With BLYP, we obtain for SrHfP2O8 (P-3) a volume of 14.8 Å³ per atom.

Calculations on Ir2PdZn4 (I4/mmm) with r²SCAN yield a resistivity at 300 K of 6.8 μΩ cm.

With r²SCAN+rVV10, we obtain for Ti2S3Te (P3m1) a bulk modulus of 36 GPa.

Calculations on ZrV3C4 (Pmmm) with PET-OMat-S (machine-learned potential) yield a formation energy of -0.47 eV per atom.

Calculations on Ni8B3C (P422) with r²SCAN yield an elastic constant C33 of 367.5 GPa, an elastic constant C44 of 60.75 GPa, a Poisson's ratio (Hill average) of 0.352, a longitudinal speed of sound in a polycrystal of 6.869 km/s, a transverse speed of sound in a polycrystal of 3.278 km/s and an elastic Debye temperature of 537.9 K.

Calculations on CuGaBr4 (I-4) with GGA-PBEsol yield a bulk modulus of 9 GPa.

With PET-OMAD-S (machine-learned potential), we obtain for CaAg3Au2 (Imm2) a transverse speed of sound in a polycrystal of 1.746 km/s and an elastic Debye temperature of 218.2 K.

With GGA-PBEsol, we obtain for HfTa4 (C2/m) a bulk modulus of 179 GPa.

Calculations on Rb2Au2HfS4 (C222) with r²SCAN yield a formation energy of -1.12 eV per atom.

Calculations on SrCa3Ge4 (Cm) with MACE-MPA-0 (machine-learned potential) yield a transverse speed of sound in a polycrystal of 2.766 km/s and an elastic Debye temperature of 307.2 K.

Calculations on LiFePb2O6 (R3) with DFT-LDA yield a formation energy of -1.58 eV per atom.

Calculations on Mg3Zr2TiN6 (C2/m) with HSE yield a density of 4.951 g/cm³, a mean distance to the nearest neighbour of 2.153 Å, a lattice constant a of 5.437 Å, a lattice constant b of 9.425 Å, a lattice constant c of 5.381 Å and a β of the conventional cell of 109.6 °.

With GGA-PBEsol, we obtain for NaAg2TlCl6 (R3) a lowest optical phonon at the zone centre (negative if imaginary) of 37.40 cm⁻¹.

Calculations on LiAsF6 (Fm-3m) with HSE yield a density of 3.009 g/cm³, a mean distance to the nearest neighbour of 1.770 Å, a lattice constant a of 7.561 Å and a mean distance from the As site to its 6 nearest neighbours of 1.730 Å.

Calculations on NaScTe2 (P-3m1) with r²SCAN yield a volume of 29.1 Å³ per atom.

Calculations on Rb2NaInF6 (I4/m) with r²SCAN (remark: doubtful) yield a bulk modulus of 44 GPa.

Calculations on InAl2PAs2 (Imm2) with PET-MAD-S 1.6+D3(BJ) (machine-learned potential) yield a mean lattice thermal conductivity at 300 K of 25.84 W/(m K) and a mean lattice thermal conductivity at 300 K with a single isotope of each element of 25.89 W/(m K).

With r²SCAN, we obtain for NbVB8 (C2/m) (at 3 GPa) a lattice constant a of 5.790 Å, a lattice constant b of 5.721 Å, a lattice constant c of 5.785 Å, a density of 4.551 g/cm³, a mean distance to the nearest neighbour of 1.876 Å and a shortest distance from V to its first shell of neighbours of 2.157 Å.

Calculations on Ca2Si3GeO10 (P-1) with MACE-MPA-0+D3(BJ) (machine-learned potential) yield a formation energy of -2.94 eV per atom.

Calculations on KClF2 (R-3m) with r²SCAN yield a calculated band gap of 3.73 eV.

Calculations on Ni5Cu (P4/mmm) with optB88-vdW yield a formation energy of 0.01 eV per atom.

Calculations on BaLaTe2 (R-3m) ((0001) in-plane biaxial strain of +2%) with vdW-DF-cx yield a density of states within about 0.2 eV of the Fermi level of 0.509 states/eV per atom, a mean Fermi velocity of 5.202 10⁵ m/s, an energy relative to the unstrained cell of 4.580 meV/atom and a mean in-plane stress, positive in tension of 1.008 GPa.

With r²SCAN, we obtain for CdHg3Se4 (I-42m) (remark: doubtful) a lattice thermal conductivity across the c axis at 300 K of 0.571 W/(m K).

Calculations on CuBiS2 (Pnma) (at 3 GPa) with r²SCAN yield a volume of 21.0 Å³ per atom. In the lab, CuBiS2 (Pnma) at ambient pressure shows a volume of 21.85 Å³/atom (diffraction).

Calculations on Hf2MoPd (Fm-3m) with PET-OMAD-S (machine-learned potential) yield a longitudinal speed of sound in a polycrystal of 4.301 km/s, a transverse speed of sound in a polycrystal of 2.197 km/s and an elastic Debye temperature of 282.3 K.

Calculations on CuAgHgSnS4 (I-4) ((001) in-plane biaxial strain of +0.75%) with GGA-PBEsol yield a volume of 22.4 Å³ per atom.

With RPA@r²SCAN, we obtain for AlInSe2 (Cm) a formation energy of -0.79 eV per atom.

Calculations on NbSe2I2 (C2/m) with HISS yield a calculated smallest direct gap of 2.248 eV.

Calculations on SiC (P3m1) (+3% biaxial strain in the (11-20) plane, other dimensions held) with HSEsol yield a lowest optical phonon at the zone centre (negative if imaginary) of 167.3 cm⁻¹.

Calculations on CdSnSb2 (I-42d) ((100) in-plane biaxial strain of +1.2%) with r²SCAN+rVV10 yield a volume of 34.7 Å³ per atom.

Calculations on Ni2GaAl (P6_3/mmc) with GGA-PBEsol yield a resistivity from phonons at 300 K (in the basal plane) of 5.719 μΩ cm, a resistivity from phonons at 300 K (along c) of 10.42 μΩ cm, an electron-phonon coupling constant λ of 0.216 and an electrons' mean free path at 300 K of 13.84 nm.

With PET-MAD-S 1.6+D3(BJ) (machine-learned potential), we obtain for Li3TaSSe3 (R3m) a shear modulus (Hill average) of 5.79 GPa, a Young's modulus (Hill average) of 14.86 GPa, an elastic constant C11 of 18.37 GPa, an elastic constant C12 of 5.11 GPa, an elastic constant C13 of 9.81 GPa and an elastic constant C33 of 16.76 GPa.